Simulation summary

rVV10 predicts that a nanosheet of rhombohedral germanium phosphide (GeP) in #166 (4 layers) has a calculated band gap of 0.00 eV. In experiments on bulk GeP (C2/m), the band gap is 0.9 eV.
r²SCAN+rVV10 gives cubic Hf₃ZrCo₄Ni₄Zn₄ in #215 a density of electronic states g(E) within roughly 0.4 eV on either side of the Fermi level of 0.673 states/eV per atom and a ZrCoNiZn–HfCoNiZn mixing energy (F-43m endmembers as reference) of 0.422 meV/atom.
optPBE-vdW predicts that phosphorus substituting for carbon (PC) in hexagonal Hf₂ZnC in #194 (1 in 8) (remark: doubtful: it includes the strain energy of another functional's geometry) has a substitution energy of 0.75 eV.
r²SCAN predicts that In substituting for Si (site 2 of 7) in Ge7Si7C2 in P1 (1 in 14) has a lattice constant a of 3.723 angstrom, a length of lattice vector b of 6.543 angstrom, a lattice parameter c of 12.48 angstrom, an average nearest-neighbor distance at the doped site of 2.232 angstrom and an atomic volume change ΔΩ/Ω0 of 1.849 %.
r²SCAN gives tetragonal InSn₂Sb(110) in #122 (9.3 Å film) (remark: doubtful: the k-mesh, or the interpolation on it, may be too coarse) a work function of 4.17 eV.
LDA predicts that tetragonal MgMnSe₂ in #115 has a largest single-site spin moment (m_max) of 4.109 μB, a spin-orbit-induced magnetic anisotropy energy (positive for an easy axis) of 0.036 meV/atom, a MCA energy density (+ easy axis, − easy plane) of 0.237 MJ/m³ and a local orbital moment on the most magnetic species of 0.018 μB.
HSEsol predicts that monoclinic Ag₂CdGeSeTe₃ in #8 has a calculated band gap of 0.47 eV.
r²SCAN gives bismuth substituting for tellurium (BiTe) (next to 3 Hf) in a sheet of Hf₂TiSe₂Te₄ (1 in 12) a lattice constant a of 3.825 angstrom, a length of lattice vector b of 20.02 angstrom, a distance between the outermost atomic planes of 3.845 angstrom, a ⟨d⟩ from the doped site to its 3 NNs of 3.036 angstrom and a per-atom area change ΔA/A0 of -0.943 %.
r²SCAN gives ruthenium substituting for silicon (RuSi) in C54-titanium disilicide (1 in 24) a density of electronic states g(E) within roughly 0.4 eV on either side of the Fermi level of 0.396 states/eV per atom.
HSE06 gives rhombohedral V₂IrC in #160 a calculated band gap of 0.00 eV.
GGA-PBEsol gives monoclinic Ge₃Se₄(010) in #12 (7.4 Å film) a surface energy of 0.32 J m-2.
vdW-DF3-opt1 gives tetragonal Pt₄AuCu(101) in #123 (10.7 Å film) (remark: doubtful: it includes the strain energy of another functional's geometry) a surface energy of 1.93 J m-2.